DFT results

Na2Li4PSb (Pmm2) | PBEsol+D4 (remark: doubtful: it relaxed to a cell whose proportions differ from the given one's by over 8%) | volume: 20 Å³/atom
CdBe<sub>4</sub>S<sub>2</sub>Se<sub>3</sub> (Imm2), +1.5% uniaxial strain along [010] | PET-OMat-S (machine-learned potential) | volume: 18 Å³/atom
YAg3P (P4mm) | PET-OMat-S (machine-learned potential) | volume: 20 Å³/atom
L12 ZrAl<sub>3</sub> (Pm-3m) | HISS+SOC | volume: 17 Å³/atom; vs measured: ZrAl3 (I4/mmm): volume = 17.28 Å³/atom (diffraction)
beta-Mg2P2O7 (C2/m) | SCAN+rVV10 | volume: 10 Å³/atom; vs measured: volume = 10.69 Å³/atom (diffraction)
AuNi<sub>5</sub> (Cmmm) | PBEsol | volume: 12 Å³/atom
Ag<sub>5</sub>BiF<sub>8</sub> (C2/m) | SevenNet-0 (machine-learned potential) | volume: 18 Å³/atom
ordered In<sub>0.5</sub>Al<sub>0.5</sub>Sb (R3m), +0.75% biaxial strain in the (0001) plane | PET-OMAD-S (machine-learned potential) | volume: 32 Å³/atom
MgCd3S3Se (Cm) | r2SCAN | volume: 26 Å³/atom
Ba<sub>2</sub>IrNiO<sub>6</sub> (Fm-3m) | HSE06 | volume: 13 Å³/atom
CeSnO4 (P4/mmm), -1.5% biaxial strain in the (001) plane | HSE06 | volume: 12 Å³/atom
Y<sub>4</sub>AsP<sub>2</sub>Se (P2/m), +0.75% biaxial strain in the (001) plane | BEEF-vdW | volume: 24 Å³/atom
K<sub>2</sub>S<sub>2</sub>O<sub>5</sub> (P2<sub>1</sub>/m), -2.25% biaxial strain in the (001) plane | PET-MAD-S 1.6+D3(BJ) (machine-learned potential) | volume: 17 Å³/atom; vs measured: unstrained K2S2O5 (P21/m): volume = 17.50 Å³/atom (diffraction)
Hg2ZnSeTe2 (Imm2) | Stillinger-Weber (force field) | volume: 30 Å³/atom
AuCu<sub>4</sub>Sn (F-43m) | PET-OMat-S (machine-learned potential) | volume: 15 Å³/atom
Li<sub>2</sub>BaSe<sub>2</sub> (P-3m1) | r²SCAN+D3(BJ) | volume: 25 Å³/atom
ordered In<sub>0.5</sub>Al<sub>0.5</sub>Sb<sub>0.75</sub>As<sub>0.25</sub> (R3m) | PBEsol | volume: 30 Å³/atom
ordered Cd<sub>0.25</sub>Zn<sub>0.75</sub>Se<sub>0.5</sub>Te<sub>0.5</sub> (Cm), +2.4% biaxial strain in the (001) plane | Stillinger-Weber (force field) | volume: 27 Å³/atom
scheelite-type HfGeO<sub>4</sub> | PET-MAD-S 1.6 (machine-learned potential) | volume: 10 Å³/atom; vs measured: volume = 10.34 Å³/atom (diffraction)
CaTe<sub>3</sub> (Aea2) | r2SCAN | volume: 34 Å³/atom
Pt<sub>4</sub>NiPd<sub>3</sub>Si<sub>4</sub> (I-42m) | r2SCAN | volume: 14 Å³/atom
Ni2CuTi (I4/mmm) | PBEsol | volume: 12 Å³/atom
NaBiTi<sub>2</sub>O<sub>6</sub> (R3) | HSE03+SOC | volume: 12 Å³/atom
MgZnYSi<sub>2</sub> (Pmmm) | HSE12 | volume: 19 Å³/atom
AlP (P42/mnm) | PBEsol | volume: 21 Å³/atom
LaTeF (P-6m2) | PBEsol | volume: 23 Å³/atom
Hf<sub>3</sub>NbTa<sub>4</sub>Ge<sub>4</sub> (Amm2) | MACE-MPA-0 (machine-learned potential) | volume: 18 Å³/atom
YScAg<sub>2</sub> (Fm-3m) | SCAN | volume: 22 Å³/atom
Ir<sub>5</sub>Pt (Cmmm), +2% biaxial strain in the (001) plane | r2SCAN | volume: 15 Å³/atom
CaSnO3 (R-3) | PBEsol | volume: 13 Å³/atom; vs measured: volume = 13.29 Å³/atom (diffraction)
K<sub>3</sub>BrI<sub>2</sub> (P-3m1) | N12 | volume: 42 Å³/atom
ordered Sc<sub>0.25</sub>In<sub>0.25</sub>Al<sub>0.5</sub>N (R3m), +1.5% biaxial strain in the (0001) plane | r2SCAN | volume: 10 Å³/atom